DFT-PBEsol run on MnTe [Fm-3m, No. 225], (111)-plane biaxial strain: +1.5% (remark: not the ground state) finished: theoretical E_g = 0.00 eV; vs experimental value: unstrained MnTe (hexagonal, P63/mmc): optical gap 1.35 eV (80 K, optical absorption)
revTPSS run on CdSnS2 [P4mm], at 0.5 GPa finished: theoretical E_g = 0.00 eV
DFT-HSE06 run on MgSnN2 [R3m, No. 160] finished: theoretical E_g = 0.73 eV; vs experimental value: MgSnN2 (alloy, Fm-3m): band gap 2.3 eV
DFT-r2SCAN run on YAlSi2O7 [C2, No. 5] finished: theoretical E_g = 5.63 eV
DFT-PBE run on MnAs2FeO6 [R3, No. 146], lattice fixed to that of MnSb2FeO6 finished: theoretical E_g = 0.00 eV
HSE06@PBE run on NaLi2F3 [Immm], at 3 GPa finished: theoretical E_g = 10.12 eV
PBE0@PBE run on Cd2Mg6S5Se3 [P3m1, No. 156], (0001)-plane biaxial strain: -1.5% finished: theoretical E_g = 2.96 eV
HSE06@PBE run on Na2LaYO4 [C2/m, No. 12], uniaxial strain ε = -2% along [100] finished: theoretical E_g = 5.60 eV
LDA (VWN) run on Ta2AsP [P-6m2, No. 187], uniaxial strain ε = +2% along [11-20] finished: theoretical E_g = 0.00 eV
HSE06@PBE run on K2BaSnO4 [C2/m, No. 12], (100) in-plane biaxial strain of +3.6%, no out-of-plane cell relaxation finished: theoretical E_g = 3.02 eV
revTPSS run on Pb3C2Ge [I-4m2, No. 119] finished: theoretical E_g = 0.00 eV
DFT-r2SCAN run on ZrSnSe4 [I-4, No. 82], (110)-plane biaxial strain: +1.5% finished: theoretical E_g = 1.12 eV